{"compound": "As₄Te₄", "space_group": "P2₁/c", "method": "r2SCAN+rVV10", "K_0 [GPa]": 16}
{"compound": "Sr4Cu2O7", "space_group": "C2/m", "method": "r2SCAN+U", "K_0 [GPa]": 107}
{"compound": "Ti3FeNi12", "space_group": "P-6m2", "method": "r²SCAN", "K_0 [GPa]": 213}
{"compound": "BaMgNi", "space_group": "P21/m", "method": "r2SCAN+rVV10", "K_0 [GPa]": 18}
{"compound": "SrIr₄Ga₂Ge₄", "space_group": "I4̄2m", "method": "r²SCAN", "K_0 [GPa]": 152}
{"compound": "LaNiAu2", "space_group": "Cmcm", "method": "r²SCAN", "K_0 [GPa]": 111}
{"compound": "La₂GeS", "space_group": "I4₁/amd", "method": "r²SCAN", "K_0 [GPa]": 66}
{"compound": "Ti₂WRh₉", "space_group": "R3m", "method": "r²SCAN", "K_0 [GPa]": 271}
{"compound": "YThZn₁₇", "space_group": "R3m", "method": "r²SCAN", "K_0 [GPa]": 99}
{"compound": "Mn₇As₁₀O₁₈Cl₈", "space_group": "P1̄", "method": "r2SCAN+U+rVV10", "K_0 [GPa]": 26}
{"compound": "Ni2ZrGe", "space_group": "P63/mmc", "method": "r²SCAN", "K_0 [GPa]": 176}
{"compound": "CuCr2O4", "space_group": "I41/amd", "method": "r2SCAN+rVV10", "K_0 [GPa]": 187, "measured": "bulk modulus 152 GPa (powder, 300 K, diamond-cell X-ray diffraction in helium)"}
{"compound": "Sc2PdAg", "space_group": "P4/mmm", "method": "r²SCAN", "K_0 [GPa]": 103}
{"compound": "BaRhGe₃", "space_group": "I4mm", "method": "r²SCAN", "K_0 [GPa]": 85}
{"compound": "Ca₂Ir₂Ga", "space_group": "Immm", "method": "r²SCAN", "K_0 [GPa]": 101}
{"compound": "Y4ThN4", "space_group": "I4/m", "method": "r²SCAN", "K_0 [GPa]": 129}
{"compound": "HfTi₃CN₃", "space_group": "Pm3̄m", "method": "r²SCAN", "K_0 [GPa]": 283}
{"compound": "InAlSb₂", "space_group": "P4̄m2", "method": "r²SCAN", "K_0 [GPa]": 50}
{"compound": "Rb₃Au₃I₈", "space_group": "C2/c", "method": "r2SCAN+rVV10", "K_0 [GPa]": 15}
{"compound": "Mg₂Ag₅In", "space_group": "Pbam", "method": "r²SCAN", "K_0 [GPa]": 82}
{"compound": "AsIO5", "space_group": "Cc", "method": "r²SCAN", "K_0 [GPa]": 37}
{"compound": "Tl₃Cu₃Ta₂S₈", "space_group": "C2", "method": "r²SCAN", "K_0 [GPa]": 19}
{"compound": "sigma-Ta2Al", "space_group": "P42/mnm", "method": "r²SCAN", "K_0 [GPa]": 185}
{"compound": "TaFe₃Ni₁₂", "space_group": "P4/mmm", "method": "r²SCAN", "K_0 [GPa]": 220}
{"compound": "Y6Bi17VO36", "space_group": "P1", "method": "r²SCAN", "K_0 [GPa]": 54}
{"compound": "LaUO₄", "space_group": "R3̄m", "method": "r²SCAN", "K_0 [GPa]": 182}
{"compound": "PdAl₃₁O₄₈", "space_group": "R3", "method": "r²SCAN", "K_0 [GPa]": 254}
{"compound": "Zr3Cd3N", "space_group": "Fd-3m", "method": "r2SCAN+rVV10", "K_0 [GPa]": 126}
{"compound": "ZnIn2TeS3", "space_group": "P2/m", "method": "r2SCAN+rVV10", "K_0 [GPa]": 37}
{"compound": "CaPd₅Ge₂", "space_group": "Immm", "method": "r²SCAN", "K_0 [GPa]": 122}
{"compound": "CaCo₃V₄O₁₂", "space_group": "P1", "method": "r2SCAN+U", "K_0 [GPa]": 211}
{"compound": "ZrTi3Ge2", "space_group": "I4mm", "method": "r²SCAN", "K_0 [GPa]": 130}